Simulation summary

According to HSE06 hybrid DFT, the (1 1 0) surface plane of SrB6 (Pm-3m) (14.8 Å thin film) has a theoretical band-gap energy of 0.00 eV. Measurements on bulk SrB6 (cubic hexaboride (CaB6 type), Pm-3m) find a band gap of 1.0 eV (20 K, ARPES).
According to HSE06@PBE, a sheet of orthorhombic Sb2Se3 (Pnma) (1 layer) has an EA of 4.35 eV. As measured, Sb2Se3 (Pnma) has an electron affinity of 4.15 eV.
According to r2SCAN meta-GGA, a neutral missing Fe atom in half-Heusler TaFeSb (periodic cell with 24 atoms) has a net spin magnetization integrated over the cell of 2 μB and a maximum atom-resolved spin moment of 0.470 μB.
According to GGA-PBEsol, a (100) slab of ordered MoSi0.5Ge0.5 (thickness of about 10 Å, with substitution of the outermost Mo by V) has a density of states within about 0.2 eV of the Fermi energy of 0.812 states/eV per atom.
At the r2SCAN meta-GGA level, the (0 0 1) surface plane of scheelite-type NaO4I (I4_1/a) (8.8 Å thin film) shows an EA of 5.77 eV.
According to GGA-PBEsol, the (11-20) surface plane of ordered Cd0.5Zn0.5S (P3m1) (5.9 Å thin film) has a specific surface energy of 0.42 J m-2.
At the GGA-PBE level, the (0001) surface plane of layered hexagonal AlN (10.4 Å thin film) shows an ionization potential of 5.33 eV. In the lab, AlN (P63mc) shows an ionisation energy of 9.5 eV (air-exposed epitaxial film, unchanged after sputter and anneal, synchrotron ARUPS).
At the GGA-PBEsol level, the (11-20) surface plane of CuAlTe2 (R-3m) (4.0 Å thin film) shows an avg. NN distance rNN of 2.465 Å, a height difference between the highest and lowest nuclei in the film of 3.306 Å and a minimum distance between any two atoms of 2.406 Å.